Simulation summary

With DFT (PBEsol), we obtain for LiSi<sub>2</sub>As<sub>3</sub> (space group Imm2, No. 44) (lattice fixed to that of LiSi<sub>2</sub>P<sub>3</sub>) a lowest optical-branch frequency at the BZ center (negative for an imaginary mode) of -31.19 cm⁻¹.

With HSE06+D3(BJ), we obtain for W<sub>2</sub>S (space group P4/nmm, No. 129) a near-Fermi-level density of states (DOS, window half-width ≈ 0.2 eV) of 0.506 states/eV per atom.

Calculations on SrCaAuAl (space group Amm2, No. 38) (lattice fixed to that of SrCaAuZn) with DFT (PBEsol) yield a near-Fermi-level density of states (DOS, window half-width ≈ 0.2 eV) of 0.828 states/eV per atom, a Fermi velocity averaged over the Fermi surface of 3.996 10⁵ m/s, a Drude plasma energy ħω_p averaged over directions of 4.110 eV and a directionally averaged resistivity–mean free path product of 14.35 10⁻¹⁶ Ω m².

Calculations on TaTi<sub>2</sub>C<sub>2</sub>N (space group P3m1, No. 156) with MACE-MPA-0 (machine-learned potential) yield a Hill shear modulus of 183.3 GPa, a VRH Young's modulus of 453.1 GPa, a single-crystal elastic constant C11 of 541.8 GPa, a single-crystal elastic constant C12 of 162.5 GPa, a single-crystal elastic constant C13 of 172.2 GPa and a single-crystal elastic constant C33 of 476.7 GPa.

Calculations on Sc<sub>3</sub>NbO (space group Pm-3m, No. 221) with optB88-vdW yield a near-Fermi-level density of states (DOS, window half-width ≈ 0.4 eV) of 1.075 states/eV per atom.

With DFT-LDA, we obtain for Cu<sub>2</sub>HgTiTe<sub>4</sub> (space group I-42m, No. 121) a calculated bandgap of 0.00 eV.

With DFT (r2SCAN), we obtain for ScGaBi2S6 (space group Pm) a lowest optical-branch frequency at the BZ center (negative for an imaginary mode) of 37.46 cm⁻¹, an average ε<sub>∞</sub> of 8.396 and a long-wavelength index of refraction (isotropic average) of 2.898.

Calculations on ordered HgSn<sub>0.5</sub>Ge<sub>0.5</sub>P<sub>2</sub> (space group I-4, No. 82) with DFT (r2SCAN) yield a lowest optical-branch frequency at the BZ center (negative for an imaginary mode) of 37.63 cm⁻¹.

With PET-OMat-S (machine-learned potential), we obtain for Ru<sub>5</sub>Ni (space group P-6m2, No. 187) (at 5 GPa) a volume per atom of 13.1 Å3/atom.

Calculations on cadmium selenide (space group P4<sub>2</sub>/mnm, No. 136) (+2.4% [110]/[001] shear strain) with MACE-MPA-0 (machine-learned potential) yield a strain energy E<sub>s</sub> of 0.623 meV/atom and a σ<sub>shear</sub> of 0.264 GPa.

Calculations on ordered Mg<sub>0.5</sub>Cd<sub>0.25</sub>Zn<sub>0.25</sub>S (space group R3m, No. 160) with hybrid DFT (HSE06) yield a calculated minimum direct band gap of 2.333 eV.

Calculations on perovskite potassium trifluorozincate (space group Pm-3m, No. 221) (at 5 GPa) with HSE06+BSE yield an electron–hole binding energy of the lowest direct excitonic state of 1.409 eV, a lowest bright exciton energy of 7.383 eV and a n(589 nm) with excitonic effects of 1.560. Measurements on KZnF3 (Pm-3m) at ambient pressure find a refractive index of 1.53 (at 589 nm).

With DFT-LDA, we obtain for B<sub>4</sub>PAsSb<sub>2</sub> (space group Pmm2, No. 25) a calculated minimum direct band gap of 0.299 eV.

With PBEsol on HSE06 bands+SOC, we obtain for sodium indate (space group R3m, No. 160) a one-third of the trace of the electron mobility tensor at room temperature of 141.1 cm²/Vs, an electron mobility in the ab plane at room temperature of 149.2 cm²/Vs and a c-axis electron mobility at room temperature of 124.8 cm²/Vs.

Calculations on SnSi<sub>5</sub> (space group C2/m, No. 12) with hybrid DFT (HSE06) yield a calculated bandgap of 0.83 eV.

With DFT (PBEsol), we obtain for PdIr<sub>2</sub>Si<sub>2</sub> (space group P-3m1, No. 164) (remark: doubtful: two programs disagree under PBEsol) a single-crystal elastic constant C33 of 253.3 GPa.

With AM05+U, we obtain for ScIr<sub>2</sub>Ga<sub>2</sub> (space group I4/mmm, No. 139) (lattice fixed to that of LaIr<sub>2</sub>Ga<sub>2</sub>) a near-Fermi-level density of states (DOS, window half-width ≈ 0.2 eV) of 0.545 states/eV per atom.

Calculations on Mo<sub>2</sub>Zn<sub>2</sub>C (space group P6<sub>3</sub>/mmc, No. 194) with PET-OMAD-S (machine-learned potential) (remark: doubtful: the cell is unstable against strain in DFT) yield a single-crystal elastic constant C11 of 167.2 GPa, a single-crystal elastic constant C12 of 69.59 GPa, a single-crystal elastic constant C13 of 99.74 GPa, a single-crystal elastic constant C33 of 257.4 GPa and a single-crystal elastic constant C44 of -2196 GPa.

With HISS, we obtain for Fe6Al3VSi2 (space group Cmmm) (+0.8% uniaxial strain along [001]) a near-Fermi-level density of states (DOS, window half-width ≈ 0.4 eV) of 0.270 states/eV per atom, a strain energy E<sub>s</sub> of 0.946 meV/atom and an applied uniaxial stress (σ > 0 for tension) of 3.431 GPa.

Calculations on BaSrGa2Si2 (space group Pmm2) with GAM yield a volume per atom of 26.2 Å3/atom.

Calculations on platinum ditelluride (space group Pa-3, No. 205) with WC yield a volume per atom of 24.5 Å3/atom. Experimentally, PtTe2 (P-3m1) has a volume of 24.43 Å³/atom (diffraction).

Calculations on Fr2Rb2Ag4TeSe3 (space group Cm) with hybrid DFT (HSE06) (remark: doubtful: it includes the strain energy of another functional's geometry) yield an alloy formation enthalpy from the P-3m1 parent compounds FrRbAg<sub>2</sub>Te<sub>2</sub> and FrRbAg<sub>2</sub>Se<sub>2</sub> of 6.247 meV/atom.

Calculations on ZnS (space group P63mc) (at 10 GPa) with DFT (PBEsol) (remark: without LO-TO splitting) yield a highest phonon wavenumber at q = 0 (without LO–TO splitting) of 387 cm⁻¹. When ZnS (F-43m) at ambient pressure is measured, the highest zone-centre phonon is 277.5 cm⁻¹ (16 K, Raman scattering).

With HLE16, we obtain for Sc2SnSiO7 (space group Cm) (remark: doubtful) a hole effective mass (harmonic mean over directions) of 4.367 mₑ.

Calculations on BaSrTe2 (space group R-3m) with DFT (PBEsol) yield a calculated minimum direct band gap of 2.022 eV.

Calculations on ordered In<sub>0.25</sub>Al<sub>0.75</sub>P<sub>0.5</sub>Sb<sub>0.5</sub> (space group Cm, No. 8) (-1% (001) biaxial strain) with DFT-LDA yield a volume per atom of 24.9 Å3/atom.

Calculations on ordered Ba<sub>0.5</sub>Sr<sub>0.5</sub>ScS<sub>3</sub> (space group Cm, No. 8) with DFT (r2SCAN) (remark: doubtful) yield an electron effective mass m* of 0.88 mₑ.

Calculations on MgLaLuSiO<sub>6</sub> (space group R3, No. 146) with SevenNet-0 (machine-learned potential) yield an enthalpy of formation of -3.15 eV per atom.

With DFT (r2SCAN), we obtain for ScTiFe3Re (space group R3m) (remark: not the ground state; doubtful) a magnetic moment of 0.91 Bohr magnetons per atom.

With DFT (PBEsol), we obtain for InSnF<sub>5</sub> (space group Immm, No. 71) a static dielectric constant ε<sub>0</sub> of 10.9.

Calculations on AuIn<sub>2</sub>Cu<sub>2</sub>Sb (space group R-3m, No. 166) with DFT (PBEsol) yield a product of resistivity and electron mean free path in the ab plane of 11.32 10⁻¹⁶ Ω m², a ρ<sub>0λ</sub> along c of 11.70 10⁻¹⁶ Ω m², a Poisson's ratio (Voigt–Reuss–Hill average) of 0.445, a longitudinal sound velocity v<sub>l</sub> (polycrystalline) of 3.199 km/s, a speed of sound (shear waves, polycrystal) of 1.010 km/s and a Debye temperature from elastic constants of 127.1 K.

Calculations on Ba4SrTe5 (space group R-3m) with PET-OMat-S (machine-learned potential) yield a Hill shear modulus of 16.74 GPa, a VRH Young's modulus of 42.06 GPa, a single-crystal elastic constant C11 of 49.49 GPa, a single-crystal elastic constant C12 of 15.53 GPa, a single-crystal elastic constant C13 of 21.06 GPa and a single-crystal elastic constant C33 of 44.39 GPa.